Simulation summary

formula & symmetry & system & method & result & expt. \\
\hline
α-HgS & - & biaxial ε$_∥$ = -1%, (0001) plane & PET-OMat-S+D3(BJ) (machine-learned potential) & average volume per atom 23.4 Å³ per atom & unstrained HgS (P3221): volume = 23.55 Å³/atom (diffraction) \\
TiNb2N3 & C2/m & -2.4% biaxial strain in the (001) plane & PBE & average volume per atom 10.2 Å³ per atom & - \\
rock-salt LiH & - & - & PBEsol & bulk modulus B$_0$ 38 GPa & bulk modulus = 33.7 GPa \\
trigonal Al$_3$NiRhPt & #156 & - & WC & D(E) averaged from about 0.2 eV below to about 0.2 eV above E$_F$ 0.511 states/eV per atom & - \\